Compound & Symmetry & measured & Theory & Result \\
\hline
intermetallic Ni₅Be₂Al & P4/mmm, No. 123 & - & r2SCAN & net magnetic moment μ 0.05 μB per atom \\
ZnSn2Cl6 & R3 & - & rev-vdW-DF2 & computed minimum vertical gap between the valence and conduction bands 3.58 eV \\
Cs2FeGaS4 & C2 & - & r²SCAN+rVV10 & E_f -1.13 eV/atom \\
SrRhC₂ (strontium rhodium carbide) & Amm2, No. 38 & - & r2SCAN & bulk modulus 112 GPa \\
LuAlSe₃ (lutetium aluminum selenide) & Pnma, No. 62 & - & r²SCAN+rVV10 & mass density 5.37 g/cm³; formation energy with respect to competing phases 20 meV/atom; cohesive energy 4.81 eV/atom \\
Sr₃Fe₂O₇ (strontium iron oxide) & I4/mmm, No. 139 & - & r2SCAN & E_f -2.43 eV/atom \\
IrTeCl & C2/m, No. 12 & - & r²SCAN+D4 & computed bandgap energy 1.08 eV \\
Fe2MnGa & Cmcm & - & r2SCAN & E_f -0.10 eV/atom \\
SrHgSe2 & R-3m & - & r2SCAN & mass density 4.80 g/cm³; formation energy with respect to competing phases 89 meV/atom; cohesive energy 3.06 eV/atom \\
VCoSi (vanadium cobalt silicide) & Pnma, No. 62 & volume 12.23 Å³/atom (293 K, diffraction) & r2SCAN & atomic volume 11.8 Å3/atom \\
B1 BaSe & - & bulk modulus 36 GPa (NaCl type, mean cation polyhedral modulus, equals crystal's by symmetry) & r²SCAN+rVV10 & bulk modulus 41 GPa \\
BeTiN2 & P21/c & - & r²SCANh & computed minimum vertical gap between the valence and conduction bands 2.98 eV; mass density 3.82 g/cm³ \\